Simulation summary

[r2SCAN+SOC] RbTaO3 (space group Pm-3m): electron band mass = 0.41 m0
[r2SCAN+D4] N6Zn (space group C2), under 6 GPa: threshold energy for strong absorption (10 per micrometer) = 3.750 eV, spectral reflectance at 589 nm = 14.86 %, index of refraction at 589 nm = 2.255, imaginary part of the refractive index at 589 nm = 0.000, index of refraction at 193 nm = 1.673, imaginary part of the refractive index at 193 nm = 2.515
[PBEsol] Pd2ScTe3 (space group P-3m1): electronic density of states near the Fermi level (within about 0.4 eV) = 0.512 states/eV per atom
[rev-vdW-DF2] GeS6Sn2 (space group R-3), under 4 GPa: harmonic average of the effective mass of holes over crystal directions = 0.563 m0
[SevenNet-0 (machine-learned potential)] O6RuSr2Zr (space group I4/m): cell volume per atom = 13.5 A^3/atom
[PET-OMat-S (machine-learned potential)] Pb4Se3Te2Zn (space group R-3m): E_form = -0.43 eV atom⁻¹
[HSE06] C7Cr3Mo3N5W6 (space group P1), (001) in-plane biaxial strain of -0.5%: cell volume per atom = 9.5 A^3/atom
[r2SCAN] SiZr2 (space group I4/mcm), +1.2% [110] uniaxial strain: a = 6.663 Å, c = 5.278 Å, crystal density = 5.968 g cm⁻³, mean NN distance = 2.771 Å, minimum first-shell distance around Zr = 2.826 Å, largest Zr–ligand distance in the first coordination shell = 3.577 Å [measured: unstrained SiZr2 (Al2Cu type, I4/mcm): density = 6.04 g/cm³; unstrained SiZr2 (I4/mcm): a = 6.581, c = 5.372 Å (diffraction)]
[r2SCAN] Cs2CrClBr5 (space group I4mm), +1.2% biaxial strain in the (001) plane: magnetization M = 0.24 μB per atom
[PBEsol] Co3Nb2Sn2 (space group R3m): E_form = -0.22 eV atom⁻¹
[LDA] Mo2Se8TaW (space group P3m1): electronic density of states near the Fermi level (within about 0.4 eV) = 0.220 states/eV per atom
[r2SCAN] InNbRuSc (space group P4mm), ε = +1.6% along [100], all other strain components zero: computed energy band gap = 0.00 eV
[MN12-SX] NiCu6Al (space group P4/mmm): electronic density of states near the Fermi level (within about 0.2 eV) = 0.286 states/eV per atom
[GW (G0W0@r2SCAN)] AsGeHRb2 (space group P21/m): computed direct band gap = 1.335 eV
[MVS] CoPd5 (space group P-6m2): magnetization M = 0.64 μB per atom
[r2SCAN+D3(BJ)] LiO2Y (space group P4/nmm), at the lattice parameters of LiBiO2: threshold energy for strong absorption (10 per micrometer) = 5.390 eV, spectral reflectance at 589 nm = 10.31 %, index of refraction at 589 nm = 1.946, imaginary part of the refractive index at 589 nm = 0.002, index of refraction at 193 nm = 2.258, imaginary part of the refractive index at 193 nm = 0.588
[vdW-DF2] tetragonal KNbO3, under +3.6% shear between [110] and [001] (remark: doubtful): harmonic average of the effective mass of holes over crystal directions = 1.650 m0
[HSE06@PBE] Na2O4S-III: computed energy band gap = 7.00 eV
[LDA] Br2HfSe (space group R3m) (remark: doubtful: it relaxed to a cell whose proportions differ from the given one's by over 8%): min. optical phonon freq. at Γ (imag. as negative) = 90.97 cm-1
[LDA] NaCl-type CoN: magnetization M = 0.12 μB per atom
[r2SCAN] Ba4BiNiO8 (space group Cmmm), ε = +4.5% along [001], all other strain components zero: electronic density of states near the Fermi level (within about 0.4 eV) = 0.184 states/eV per atom, energy relative to the unstrained structure = 16.12 meV atom⁻¹, uniaxial stress σ (positive in tension) = 7.159 GPa
[MACE-MPA-0 (machine-learned potential)] FeNi3B4 (space group Pmm2): Hill-averaged shear modulus G_H = 112.3 GPa, polycrystalline Young's modulus (Hill) = 291.0 GPa, Poisson's ratio (Voigt–Reuss–Hill average) = 0.295, aggregate compressional wave velocity V_P = 7.310 km s⁻¹, transverse sound velocity v_t of the polycrystalline aggregate = 3.941 km s⁻¹, θ_D from elastic constants = 657.7 K
[r2SCAN+rVV10] Ti4InC2O (space group P-6m2): electronic density of states near the Fermi level (within about 0.2 eV) = 0.359 states/eV per atom
[PBEsol] Mn5Pt (space group C2/m) (remark: doubtful): electronic density of states near the Fermi level (within about 0.2 eV) = 1.007 states/eV per atom, spin polarisation in the vicinity of the Fermi level = 20.70 %, Hill-averaged shear modulus G_H = 122.7 GPa, polycrystalline Young's modulus (Hill) = 296.5 GPa, maximum local spin moment = 2.087 μB, Poisson's ratio (Voigt–Reuss–Hill average) = 0.208
[PET-OMat-S (machine-learned potential)] Ca2N2Ni (space group C2/m): cell volume per atom = 15.4 A^3/atom [measured: Ca2N2Ni (I4/mmm): volume = 15.56 Å³/atom (297 K, diffraction)]
[rVV10] CCl3F3Si (space group C2/m): cell volume per atom = 20.2 A^3/atom [measured: volume = 21.24 Å³/atom (diffraction)]
[HSE06] CdPb2SSe2 (space group I4mm) (remark: doubtful: it includes the strain energy of another functional's geometry): E_form = -0.57 eV atom⁻¹
[PET-OMat-S (machine-learned potential)] Nb5V2 (space group R-3m): cell volume per atom = 17.0 A^3/atom
[r2SCAN] Cr5Sc (space group C2/m): bulk elastic modulus = 193 GPa
[BEEF-vdW] CuNb8Ni3Pt12 (space group R-3m): electronic density of states near the Fermi level (within about 0.4 eV) = 1.174 states/eV per atom
[r2SCAN] Bi2ClS4Sc (space group C2/m): bulk elastic modulus = 32 GPa
[r2SCAN] Mn3P (space group I-4), ε = +1.6% along [001], all other strain components zero (remark: doubtful): energy relative to the unstrained structure = 2.256 meV atom⁻¹, uniaxial stress σ (positive in tension) = 3.439 GPa